[rigid-ion Morse (force field)] monoclinic Ca2CoO12Si4Zn (C2, monoclinic): volume = 11 Å³ per atom
[GFN1-xTB (tight binding)] monoclinic ordered Sn0.2Si0.3Ge0.5 (C2, monoclinic): bulk modulus = 74 GPa
[HSE06@PBE] rock-salt ZnO (Fm-3m), (001) surface, 4.3 Å film: calculated smallest direct gap = 3.788 eV [experimental value: bulk ZnO (wurtzite, P63mc): band gap = 3.35 eV (300 K, direct)]
[PBE] Cr3Si-type HgZr3, N_{i}[0] center, Hg-rich environment, 32 atoms per supercell (remark: doubtful: it includes the strain energy of another functional's geometry): defect formation energy = -1.7 eV
[PBE] trigonal Cl2INa3 (P-3m1, trigonal), V_{Na}[0] center (next to 3 Cl and 3 I), 24-atom simulation cell (remark: doubtful: the moment doesn't fit the electron count, so bands are partly filled on this k-mesh): net spin moment of the cell = 0.756 μB, largest spin moment on one atom = 0.145 μB
[PBEsol] orthorhombic ordered InSe0.5S0.5 (Pmn21, orthorhombic), (100) surface plane, 4.0-Å-thick slab: ionization potential = 5.5 eV
[HSE06@PBE] orthorhombic O2Si (Pna21, orthorhombic), (010) surface plane, 10.7-Å-thick slab: ionization potential = 9.5 eV [experimental value: O2Si (amorphous): ionisation energy = 9.4 eV]
[LDA] orthorhombic As2K2Ni (Cmcm, orthorhombic): lattice constant a = 6.389 Å, lattice constant b = 13.51 Å, lattice constant c = 5.600 Å, density = 3.940 g/cm³, mean distance to the nearest neighbour = 2.668 Å, shortest distance between two atoms = 2.311 Å [experimental value: a = 6.606, b = 13.867, c = 5.745 Å (diffraction, on the paper's own axes)]
[PBE+D4] chalcopyrite CuInSe2, (110) surface plane, 8.3-Å-thick slab (remark: doubtful: it includes the strain energy of another functional's geometry): surface energy = 0.5 J/m²
[PBEsol] AlAs: volume = 23 Å³ per atom [experimental value: volume = 22.67 Å³/atom (diffraction)]
[PBEsol] trigonal Ge3Si2Sn (P3m1, trigonal), Al_{Si} center (site 2 of 2), sublattice concentration 1/8: lattice constant a = 4.054 Å, lattice constant c = 10.03 Å, mean distance from the doped site to its 4 nearest neighbours = 2.468 Å, change in volume per atom = 0.532 %
[r2SCAN] tetragonal ordered SrHf0.5Zr0.5O3 (I4/m, tetragonal), (100) surface plane, 11.6-Å-thick slab: electron affinity = 1.8 eV
[PBEsol] orthorhombic Ge6Hf2Ni7Zr2 (Fmmm, orthorhombic) (remark: doubtful: it includes the strain energy of another functional's geometry): energy of formation = -0.7 eV per atom
[PBEsol+D3(BJ)] In2AlP2Sb (Imm2), (100) surface, 6.3 Å film (remark: doubtful: it includes the strain energy of another functional's geometry): surface energy = 0.9 J/m²
[r²SCAN0] cubic F3Sc: calculated band gap = 10.0 eV
[optB88-vdW] Cu5Ni, film, in (010) orientation,, about 11 Å thick, with iron in place of the outermost copper: work function = 4.4 eV
[MACE-MPA-0 (machine-learned potential)] rhombohedral AlGaNP (R3m, rhombohedral), Al_{P}[0] center, vs. pure elements, 28 atoms/cell: defect formation energy = 1.8 eV
[PBE0@PBE] InGa4AlN6 (Cm), (010) surface, 4.9 Å film: calculated band gap = 3.1 eV
[r²SCAN+D3(BJ)] orthorhombic ordered W0.5Mo0.5S2 (Pmma, orthorhombic): lattice constant a = 12.36 Å, lattice constant b = 3.170 Å, lattice constant c = 5.492 Å
[LDA] cubic MgO (F-43m, cubic): shear modulus (Hill average) = 47.23 GPa, Young's modulus (Hill average) = 126.6 GPa, elastic constant C11 = 158.1 GPa, elastic constant C12 = 118.8 GPa, elastic constant C44 = 83.71 GPa [experimental value: MgO (Fm-3m): shear modulus = 130.2 GPa (experimental value quoted from Sinogeikin and Bass), Young's modulus = 310 GPa (ceramic, typical value)]
[PBEsol] SrCdSnH2 (P3m1), (11-20) surface, 11.9 Å film: surface energy = 0.6 J/m²
[LDA] tetragonal ordered CuS0.5Te0.5 (P4mm, tetragonal), two-dimensional structure, 1 ML: density of states within about 0.2 eV of the Fermi level = 0.500 states/eV per atom
[r²SCAN+D3(BJ)] CaAg (Cmcm): density of states within about 0.4 eV of the Fermi level = 0.523 states/eV per atom
[PBEsol] rhombohedral ordered AlP0.5As0.5 (R3m, rhombohedral), V_{Al}[0] center (next to 3 As and 1 P), biaxial ε_∥ = +1% in (0001) ({111} in cubic indices), 64 atoms/cell, μ_i from the pure elements: defect formation energy = 4.3 eV